How well do first-principles methods describe UCu2Si2 (I4/mmm)?

Band gap: calculated: HSE06 0.00 eV; TASK 0.00 eV; PBEsol+SOC 0.00 eV; optB88-vdW 0.00 eV; rVV10 0.00 eV; PBE 0.00 eV; optB88-vdW+SOC 0.00 eV; AM05+SOC 0.00 eV; LDA 0.00 eV; r2SCAN 0.00 eV; HISS 0.00 eV; HSEsol 0.00 eV; LDA (VWN) 0.00 eV; PBEsol 0.00 eV | measured: 0 eV (a metal, no gap)
Lattice constant a: calculated: PBEsol 3.899 Å | measured: 3.984 Å (ThCr2Si2 type); 3.981 Å (polycrystal, X-ray powder diffraction)
Net moment: calculated: PBEsol+SOC 0 μB/atom; optB88-vdW+SOC 0 μB/atom; HSE06 0.545 μB/atom; r2SCAN 0 μB/atom; LDA 0.443 μB/atom; HSE12 0.006 μB/atom; PBE 0 μB/atom; HSEsol 0.544 μB/atom; PBEsol 0.464 μB/atom; rVV10 0 μB/atom; LDA (VWN) 0.437 μB/atom; HISS 0.067 μB/atom; TASK 0.529 μB/atom; AM05+SOC 0 μB/atom | measured: 0.31 μB (saturation moment per atom, single crystal, 4.2 K, magnetisation); 0.35 μB/atom (at 2 K, by magnetisation measurements, on a single crystal)
Lattice constant c: calculated: PBEsol 9.939 Å | measured: 9.939 Å (diffraction); 9.946 Å (ThCr2Si2 type)
Volume: calculated: r2SCAN 15.85 Å³/atom; optB88-vdW 15.87 Å³/atom; HSE06 16.16 Å³/atom; PBEsol 15.12 Å³/atom; MACE-MPA-0 (machine-learned potential) 15.77 Å³/atom; PBE 15.77 Å³/atom; PET-OMat-S (machine-learned potential) 15.62 Å³/atom; SevenNet-l3i5 (machine-learned potential) 15.48 Å³/atom; HSEsol 15.68 Å³/atom | measured: 15.75 Å³/atom (diffraction)